First-principles data

Within PBEsol, CuAgIn4As2Te4 (C222) (remark: doubtful: it relaxed to a cell whose proportions differ from the given one's by over 8%) is found to have a bulk modulus K of 50 GPa. A sheet of Sn2Te2Se (R-3m) (2 layers) was studied in HSE06, where its calculated band gap equals 0.00 eV. A neutral missing Al atom (9-fold site) in Al5NiSc3 (#157) (27-atom cell) was studied in HSE06, where its DOS within ~0.4 eV of EF equals 0.330 states/eV per atom. Within vdW-DF-cx, the (11-20) surface of Hf3NbAl2 (P-3m1) (9.5 Å film) is found to have a work function of 4.04 eV. A Cr atom occupying a Mn lattice site (site 2 of 2) in MnSb2Te4 (#2) (1 in 4) was studied in GAM (remark: not the ground state), where its cell spin magnetic moment equals 19 μ_B and its maximum local spin moment equals 4.267 μ_B. Pt substituting for Pd in Y3PdAg2 (P4/mmm) (1 in 4) was studied in vdW-DF-C09 (remark: doubtful: it includes the strain energy of another functional's geometry), where its ΔE_sub equals -0.77 eV. S2Se2SnV (#164) was studied in PBEsol+DMFT, where its maximum PM-phase persistent d-shell moment equals 0.823 μ_B and its max. instantaneous d moment equals 1.956 μ_B. CsK2InBr4 (I4/mmm) was studied in r2SCAN-L, where its atomic volume equals 39.2 Å3/atom. Ga2OY4(100) (#139) (6.7 Å film) was studied in PBEsol, where its surface energy per unit area equals 1.17 J/m2. Within r²SCAN, pyrite-type MgTe2(110) (5.0 Å film) is found to have a mean distance to the closest neighbouring atom of 2.786 angstrom, a vertical distance between the film's topmost and bottommost nuclei of 5.041 angstrom and a smallest interatomic separation of 2.778 angstrom. Within LDA, LuB2C (Pbam) is found to have a DOS within ~0.4 eV of EF of 0.189 states/eV per atom. Within r²SCAN, a neutral missing B atom in BGa4P5 (#160) (40-atom cell) (remark: doubtful: the result may have an error that comes from the set-up or the analysis) is found to have a mean radial displacement of the defect's first coordination shell (positive outward) of -0.451 angstrom. Cu6NiPt5(001) (#71) (11.4 Å film) was studied in HSE06, where its calculated band gap equals 0.00 eV. A neutral Au interstitial in AuBa2Ga4Pt3 (#115) (30-atom cell, from the pure elements) was studied in optB86b-vdW (remark: doubtful: it includes the strain energy of another functional's geometry), where its E_f equals 1.06 eV. Al4Mn3 (#139) was studied in SOGGA, where its DOS within ~0.4 eV of EF equals 0.676 states/eV per atom, its near-EF spin polarization equals -35.19 % and its maximum local spin moment equals 0.955 μ_B. When bulk C12Ca (simple cubic) is measured, the band gap is 0 eV (a metal, no gap). Within HSE12s, an ultrathin sheet of C12Ca (#191) (1 layer) is found to have a calculated band gap of 0.00 eV. Within PBEsol, TiAgIn (C2/m) is found to have a bulk modulus K of 107 GPa. Within rVV10, a neutral S vacancy (next to 2 Sn and 1 V) in VSnPtS6 (Cm) (27-atom cell) is found to have a DOS within ~0.4 eV of EF of 0.368 states/eV per atom, a near-EF spin polarization of 59.71 %, a cell spin magnetic moment of 4.994 μ_B and a maximum local spin moment of 1.616 μ_B. Within r²SCAN, STe2Zn3 (#44) (remark: doubtful) is found to have an orientationally averaged effective hole mass (harmonic average) of 0.268 m₀. Experimentally, SrTe (Fm-3m) has an electron affinity of 2.4 eV (temperature dependence of conductivity and thermionic emission). SrTe(10-10) (#194) (4.0 Å film) was studied in PBEsol+D3(BJ), where its electron affinity equals 2.68 eV. An ultrathin sheet of GaInS3 (#36) (1 layer) was studied in r2SCAN+D3(BJ), where its mean distance to the closest neighbouring atom equals 2.329 angstrom, its thickness t measured between outermost atomic centres equals 7.138 angstrom, its unit-cell parameter a equals 3.752 angstrom and its lattice parameter b equals 6.165 angstrom. Ag5Pt4(100) (#139) (8.5 Å film) was studied in HSE06, where its DOS within ~0.2 eV of EF equals 0.308 states/eV per atom. A sheet of NaAlP2Se6 was studied in HISS, where its electron affinity equals 3.57 eV. Within r²SCAN, CdGa3Pd8 (#1) is found to have a calculated band gap of 0.00 eV.